PET-OMAD-S (machine-learned potential) gives ZnLi in Pmma, #51 a volume per atom of 14.3 Å3/atom. Measurements on ZnLi (Fd-3m) find a volume of 15.14 Å³/atom (diffraction).